Simulation summary

| Crystal | Symmetry | System | Theory | Remark | Calculated energy gap [eV] | experiment |
|---|---|---|---|---|---|---|
| Cu2Ca3O5 | Immm | +1% biaxial strain in the (010) plane | MS1 | - | 0.0 | - |
| Ni3CoMgO8 | R-3m | - | HISS | - | 0.0 | - |
| cubic PbHfO3 | Pm-3m | - | HSE | - | 3.5 | PbHfO3 (perovskite, Pbam): band gap = 3.4 eV (optical measurement) |
| Ge6Si5C3 | Cm | - | GFN1-xTB (tight binding) | - | 0.0 | - |
| NiBiO3 | R3m | - | MS-B86bl | - | 0.0 | NiBiO3 (triclinic distorted perovskite, P-1): band gap = 1.1 eV (powder, soft X-ray emission and absorption) |
| Ga2In4N3As3 | P-4m2 | - | HSE | - | 0.0 | - |
| CdF2 | Pnma | +3% biaxial strain in the (010) plane | GGA-PBEsol | - | 2.6 | unstrained CdF2 (Fm-3m): band gap = 8.0 eV (approximate) |
| AuCaAs | P-6m2 | -2.4% uniaxial strain along [1-100] | HSE | - | 0.0 | - |
| Al3Ga5TeSe7 | P3m1 | -1.5% biaxial strain in the (0001) plane | r2SCAN+D3(BJ) | - | 0.6 | - |
| SnZrHfO6 | P3m1 | - | HSE | - | 4.2 | - |
| 15R-ZnS | - | +4.5% biaxial strain in the (0001) plane, other dimensions held | TPSS | - | 1.9 | unstrained ZnS (zincblende, F-43m): band gap = 3.7 eV (300 K) |
| Gd2B3C2 | Cmmm | - | HSEsol | - | 0.0 | - |
| Al3B3Sb4As2 | P3m1 | -0.8% biaxial strain in the (0001) plane | HSE | - | 0.0 | - |
| CuRbCs4O2Se | P4/mmm | - | HSEsol | - | 2.0 | - |
| Ba2SbSiAs | P21/m | - | HSE | - | 0.0 | - |
| GeSi5 | Fmm2 | on the lattice of SnSi5 | HSE | - | 0.5 | - |
| CrBiI6 | C2 | - | rVV10 | - | 1.0 | - |
| Sc4RhPd2Ga | R-3m | - | vdW-DF3-opt2 | - | 0.0 | - |
| Ni3Cd | I4/mmm | - | r²SCAN | - | 0.0 | - |
| Zn2Ba4PNAs2 | Pm | -1.5% biaxial strain in the (001) plane | r2SCAN50 | doubtful: the step to a band edge, which was taken from another method's bands, may not hold here | 3.2 | - |
| Pb5Ge6C | Pm | - | HSE12 | - | 0.0 | - |
| Al2Cu3RhZr2 | P3m1 | - | HSE | - | 0.0 | - |
| L12 Al3Ti | - | +1.5% biaxial strain in the (001) plane, other dimensions held | GGA-PBEsol | - | 0.0 | unstrained Al3Ti (phase not stated): band gap = 0 eV (metallic, no gap) |
| FeScO3 | P4mm | - | DFT-LDA | - | 0.5 | - |